carbon, 2D sheet, uniaxial Δa/a_0 = +1.5%, with a the shortest lattice vector; LCBOP (force field); energy relative to the unstrained cell: 5.572 meV/atom; uniaxial stress, positive in tension: 4.474 N/m
InBNP (Cm, no. 8); TPSS; density of states within about 0.2 eV of the Fermi level: 0.174 states/eV per atom
LiKS (P6_3/mmc, no. 194); r2SCAN; elastic constant C33: 41.42 GPa; elastic constant C44: 20.61 GPa; Poisson's ratio (Hill average): 0.204; longitudinal speed of sound in a polycrystal: 5.555 km/s; transverse speed of sound in a polycrystal: 3.387 km/s; elastic Debye temperature: 393.1 K
Si5CGe4 (Imm2), +1% biaxial strain in the (001) plane; MACE-MPA-0 (machine-learned potential) (remark: without LO-TO splitting); top optical phonon: 508 cm-1
Al2AsSb (R3m); LDA (remark: without LO-TO splitting); top optical phonon: 362 cm-1
cadmium metaarsenate (P-31m, no. 162), +3% (0001) biaxial strain; PBEsol; volume: 11.6 Å³/atom; vs observed: unstrained CdAs2O6 (P-31m): volume = 10.91 Å³/atom (293 K, diffraction)
rutile titanium dioxide, -0.75% (001) biaxial strain; MACE-MPA-0+D3(BJ) (machine-learned potential); volume: 10.4 Å³/atom; vs observed: unstrained TiO2 (P42/mnm): volume = 10.38 Å³/atom (diffraction)
SiGe (Cm, no. 8), uniaxial [100] strain of +3%, laterally clamped; PBEsol; mean distance to the nearest neighbour: 2.414 Å; shortest distance from Ge to its first shell of neighbours: 2.414 Å; longest distance from Ge to its first shell of neighbours: 2.513 Å
AlGaNAs (P3m1, no. 156), -1.6% (0001) biaxial strain; PBEsol; density of states within about 0.2 eV of the Fermi level: 0.148 states/eV per atom; energy relative to the unstrained cell: 5.435 meV/atom; mean in-plane stress, positive in tension: -3.459 GPa
Ni6Pt2GeSi7 (Pm, no. 6); PBEsol (remark: doubtful: it includes the strain energy of another functional's geometry); energy of formation: -0.58 eV/atom
RuAl2 (P-3m1); PBEsol; calculated band gap: 0.00 eV; vs observed: RuAl2 (Fddd): band gap = 0.3 eV (polycrystal, 95% dense, Arrhenius fit of resistivity above 500 K)
NbWSSe3 (P3m1); GFN1-xTB (tight binding); elastic constant C33: 96.99 GPa; elastic constant C44: 2.28 GPa; Poisson's ratio (Hill average): 0.372
Sb2CoNiO6 (P4mm); SevenNet-0 (machine-learned potential); lowest optical phonon at the zone centre (negative if imaginary): -140.7 cm⁻¹
CaF2-type nickel disilicide, -1.2% (001) biaxial strain; MACE-MPA-0 (machine-learned potential); lowest optical phonon at the zone centre (negative if imaginary): 259.5 cm⁻¹
NbTi4N5 (C2/m, no. 12), ε_[100] = +2%, uniaxial; PBE; lattice constant a: 10.27 Å; lattice constant b: 3.005 Å; lattice constant c: 7.446 Å; density: 5.927 g/cm³; mean distance to the nearest neighbour: 2.119 Å; shortest distance from Nb to its first shell of neighbours: 2.182 Å
AlYSe3 (P6_3/mmc, no. 194); PBE0@PBE; calculated smallest direct gap: 1.663 eV
YSc3O6 (R3), +1.5% biaxial strain in the (11-20) plane; PBE; lattice constant c: 14.70 Å; density: 4.170 g/cm³; mean distance to the nearest neighbour: 2.095 Å; shortest distance from O to its first shell of neighbours: 2.064 Å; longest distance from O to its first shell of neighbours: 2.403 Å; strain normal to the (11-20) plane: -1.243 %
HfTa2NbC4 (Cmmm), -1.5% uniaxial strain along [100]; PBE; lattice constant a: 6.294 Å; lattice constant b: 9.053 Å; lattice constant c: 3.207 Å; density: 12.38 g/cm³; mean distance to the nearest neighbour: 2.242 Å; shortest distance from Hf to its first shell of neighbours: 2.264 Å
Al2GaScN4 (P-42m, no. 111); PBEsol (remark: without LO-TO splitting); top optical phonon: 700 cm-1
Ti2ZrVSi8 (Amm2, no. 38); r2SCAN; density: 4.412 g/cm³; mean distance to the nearest neighbour: 2.493 Å; lattice constant a: 7.139 Å; lattice constant b: 3.546 Å; lattice constant c: 13.76 Å; mean distance from the V site to its 10 nearest neighbours: 2.673 Å
HfZrSi2O8 (I-4m2), -3% biaxial strain in the (110) plane; PBEsol; mean electron mass: 1.61 m_e
FeNi (R-3m, no. 166); LDA; net moment: 1.44 μB/atom; vs observed: FeNi (alloy, Fm-3m): saturation moment per atom = 1.64 μB (magnetic induction)
Co3FeB4 (Pm, no. 6); PET-OMat-S (machine-learned potential); bulk modulus: 286 GPa
cubic germanium monosulfide (Fm-3m, no. 225); PBE; volume: 20.1 Å³/atom; vs observed: GeS (Pnma): volume = 20.48 Å³/atom (diffraction)
InGeSbTe4 (I-4m2, no. 119), at p = 2 GPa; PBEsol; calculated band gap: 0.00 eV
cristobalite-type boron arsenate, ε_[110] = +2%, uniaxial; PET-OMAD-S+D3(BJ) (machine-learned potential); lowest optical phonon at the zone centre (negative if imaginary): 207.3 cm⁻¹
Ba2SbNbO6 (P4/mmm); MACE-MPA-0 (machine-learned potential); shear modulus (Hill average): 55.33 GPa; Young's modulus (Hill average): 141.2 GPa; elastic constant C11: 215.7 GPa; elastic constant C12: 61.22 GPa; elastic constant C13: 56.99 GPa; elastic constant C33: 170.6 GPa
Ag (Fm-3m); LDA; volume: 16.3 Å³/atom; vs observed: volume = 17.05 Å³/atom (293 K, diffraction)
fergusonite lanthanum niobate, +1.5% (001) biaxial strain; PBEsol; energy relative to the unstrained cell: 2.415 meV/atom; mean in-plane stress, positive in tension: 1.931 GPa
cubic zinc sulfide, sheared by +4.5% between the [110] and [001] axes; GW (G0W0@LDA); calculated smallest direct gap: 3.239 eV; vs observed: unstrained ZnS (β, F-43m): band gap = 3.66 eV
wurtzite indium arsenide; HSE06; calculated band gap: 0.25 eV; vs observed: InAs (wurtzite, P63mc): band gap = 0.48 eV (nanostructure, 10 K, polarized photocurrent spectroscopy)
CsGeClI2 (Pmmm, no. 47); PET-OMat-S (machine-learned potential) (remark: without LO-TO splitting); top optical phonon: 131 cm-1